Computed values

Q: What does non-SCC DFTB (tight binding) give for α-quartz SiO2?
A: The volume per atom is 12 Å3/atom.
Experimentally, SiO2 (P3121) has a volume of 12.54 Å³/atom (diffraction).

Q: What does DFT (r2SCAN) give for cubic Cr4 Ta1 Ti1 [F-43m, no. 216]?
A: The density of states within about 0.2 eV of the Fermi energy is 0.565 states/eV per atom.

Q: What does hybrid DFT (HSE06) give for orthorhombic Ag2 Cu1 Li3 [Amm2, no. 38] ((001) in-plane biaxial strain of -3%, no out-of-plane cell relaxation)?
A: The density of states within about 0.2 eV of the Fermi energy is 0.264 states/eV per atom.

Task: estimate the DFT (r2SCAN) result for wurtzite HgSe.
Answer: E − E_rocksalt -131.8 meV atom⁻¹

Task: estimate the DFT (r2SCAN) result for cubic Nb7 Ru1 [Im-3m, no. 229].
Answer: lattice constant a 6.511 angstrom, mass density 9.039 g cm⁻³, ⟨dNN⟩ 2.820 angstrom, minimum first-shell coordination distance d_min of Ru 2.820 angstrom and maximum distance from Ru to its first-shell neighbors 2.820 angstrom

Task: estimate the HSE06+D3(BJ) result for monoclinic C2H4Sb4 [P2_1/c, no. 14] (+2% (010) biaxial strain).
Answer: density of states within about 0.4 eV of the Fermi energy 0.119 states/eV per atom

Task: estimate the hybrid DFT (HSE06) result for Y3As2Bi [P-3m1] (P-3m1 order with 17% unlike pairs).
Answer: density of states within about 0.4 eV of the Fermi energy 0.105 states/eV per atom

Task: estimate the MS0 result for Sc3FeO6 [Cmc21] (spins alternating (001) planes).
Answer: theoretical minimum direct energy gap 2.302 eV

Q: What does hybrid DFT (HSE06) give for monoclinic Al2 As2 In3 Sb3 [Cm, no. 8] (under 2 GPa)?
A: The maximum distance from As to its first-shell neighbors is 2.632 angstrom and the volume change is -3.375 %.

Q: What does HSE06+D3 give for monoclinic C14H24Pb2 [C2/m, no. 12]?
A: The theoretical bandgap energy is 5.5 eV.

Q: What does DFT (r2SCAN) give for CdGa2AsPO7 [R3]?
A: The electron effective mass m* is 0.77 m0.

Q: What does DFT (PBEsol) give for rhombohedral Cu1 Mg2 O6 Rh1 [R3, no. 146]?
A: The E_form is -1.4 eV per atom.

Q: What does DFT (r2SCAN) give for monoclinic Be2 Pb3 S5 [C2/m, no. 12]?
A: The E_form is -0.6 eV per atom.

Q: What does rev-vdW-DF2 give for triclinic Au1 H1 O1 [P-1, no. 2]?
A: The volume per atom is 14 Å3/atom.

Task: estimate the DFT (PBEsol) result for orthorhombic Gd3 Pb7 [Cmmm, no. 65].
Answer: bulk elastic modulus 55 GPa

Task: estimate the DFT (PBEsol) result for rhombohedral As1 O6 Sc1 Ti2 [R3, no. 146].
Answer: E_form -2.6 eV per atom